InN4Sc2Y (I4/mmm), uniaxial strain ε = -2.4% along [110]
functional: r²SCAN
volume per atom: 12.5 Å³ per atom

OZn (P4_2/mnm)
functional: PBE+D3(BJ)
volume per atom: 12.7 Å³ per atom
observed: OZn (P63mc): volume = 11.90 Å³/atom (293 K, diffraction)

ordered Sn0.5Si0.5O2 (Cmmm)
functional: PBEsol
volume per atom: 9.9 Å³ per atom

Cl3In4N3 (Cm)
functional: PBEsol
volume per atom: 20.6 Å³ per atom

Mo3N4Nb (Cmmm)
functional: PET-OMAD-S (machine-learned potential)
volume per atom: 10.0 Å³ per atom

MoSSe (P3m1), biaxially strained by +0.5% in the (0001) plane
functional: GFN1-xTB (tight binding)
remark: doubtful: it relaxed to a cell whose proportions differ from the given one's by over 8%
volume per atom: 19.1 Å³ per atom

MoPb2 (P6_222)
functional: PET-OMat-S (machine-learned potential)
volume per atom: 22.5 Å³ per atom

Mo4AlC3 (P63/mmc), -3% uniaxial strain along [11-20]
functional: PET-OMAD-S (machine-learned potential)
volume per atom: 11.6 Å³ per atom

Al2NiPt (P4/mmm)
functional: r²SCAN
volume per atom: 13.1 Å³ per atom

CaO4S (Pmn2_1)
functional: SevenNet-l3i5 (machine-learned potential)
volume per atom: 13.7 Å³ per atom
observed: CaO4S (Cmcm): volume = 12.73 Å³/atom (diffraction)

BSi2Ta (R3m), P = 8 GPa
functional: PET-OMAD-S (machine-learned potential)
volume per atom: 12.8 Å³ per atom

pyrite-type FeTe2 (Pa-3)
functional: PBEsol
volume per atom: 19.7 Å³ per atom
observed: FeTe2 (Pnnm): volume = 21.44 Å³/atom (diffraction)

Ta2AsP (Imm2)
functional: PBE
volume per atom: 16.8 Å³ per atom

Ta5NbC6 (Pmmm), -1.5% biaxial strain in the (001) plane
functional: PBE
volume per atom: 11.0 Å³ per atom

Ge3PbSi2 (C222_1)
functional: PBE
volume per atom: 25.0 Å³ per atom

AgCuLiTe2 (C2/m)
functional: PET-OMat-S (machine-learned potential)
volume per atom: 27.0 Å³ per atom

L11 CoPt (R-3m), -3% uniaxial strain along [0001]
functional: PBEsol
volume per atom: 12.9 Å³ per atom
observed: unstrained CoPt (P4/mmm): volume = 13.34 Å³/atom (diffraction)

C2SiZr (P6_3mc)
functional: PET-MAD-S 1.6+D3(BJ) (machine-learned potential)
volume per atom: 13.3 Å³ per atom

Fe2Ni4GeSi (P4/mmm)
functional: PET-OMat-S (machine-learned potential)
volume per atom: 11.4 Å³ per atom

C3NbTa2 (P3)
functional: PBEsol
volume per atom: 11.9 Å³ per atom

NbP (P63/mmc)
functional: PBEsol
volume per atom: 15.8 Å³ per atom

N5Nb4 (I4/m)
functional: PBE
volume per atom: 11.3 Å³ per atom
observed: volume = 11.28 Å³/atom (diffraction)

ordered GaSe0.5S0.5 (P3m1), P = 4.5 GPa
functional: r²SCAN+rVV10
volume per atom: 20.8 Å³ per atom

Zr5Ge3 (P63/mcm), +3% uniaxial strain along [0001]
functional: SevenNet-0 (machine-learned potential)
volume per atom: 20.4 Å³ per atom

Al2CdSe4 (Fd-3m)
functional: SevenNet-l3i5 (machine-learned potential)
volume per atom: 23.5 Å³ per atom
observed: Al2CdSe4 (I-4): volume = 25.20 Å³/atom (diffraction)

Cu (Fm-3m)
functional: SevenNet-l3i5 (machine-learned potential)
volume per atom: 11.8 Å³ per atom
observed: volume = 11.81 Å³/atom (diffraction)

h-BN (P63/mmc), at 1 GPa
functional: r²SCAN+rVV10
volume per atom: 8.6 Å³ per atom
observed: BN (P63/mmc) at ambient pressure: volume = 9.04 Å³/atom (diffraction)

Co3NiSi8 (Cmmm)
functional: GFN1-xTB (tight binding)
volume per atom: 13.9 Å³ per atom

Cr2S3 (R-3)
functional: LDA
volume per atom: 14.8 Å³ per atom

L12 Au3Cu
functional: PET-OMAD-S (machine-learned potential)
volume per atom: 15.6 Å³ per atom
observed: volume = 15.76 Å³/atom (diffraction)

O2Si (P6_422), uniaxial strain ε = -1.2% along [1-100]
functional: PBE
volume per atom: 14.0 Å³ per atom
observed: unstrained O2Si (P6222): volume = 13.23 Å³/atom (diffraction)

wurtzite AlN (P6_3mc)
functional: MS2
volume per atom: 10.5 Å³ per atom
observed: volume = 10.43 Å³/atom (diffraction)